Computed values

| Crystal | Space group | System | Method | Remark | Result | observed |
|---|---|---|---|---|---|---|
| gallium oxide (Ga2O3) | R3m, No. 160 | - | PET-OMat-S (machine-learned potential) | - | mean atomic volume 10.7 A^3/atom | Ga2O3 (C2/m): volume 10.44 Å³/atom (273 K, diffraction) |
| VNb4C2N3 | P-6m2, No. 187 | - | MACE-MPA-0 (machine-learned potential) | - | bulk modulus B 356 GPa | - |
| PbHfSr4O8 | P2/m, No. 10 | +6.75% shear strain between [001] and [010] | PBEsol | without LO-TO splitting | maximum zone-center phonon frequency (no LO-TO splitting) 618 cm⁻¹ | - |
| SnTi2 | P6_3/mmc, No. 194 | -3% biaxial strain in the (0001) plane | PET-OMat-S (machine-learned potential) | - | frequency of the lowest Γ-point optical mode (negative values denote imaginary frequencies) -53.33 cm⁻¹ | - |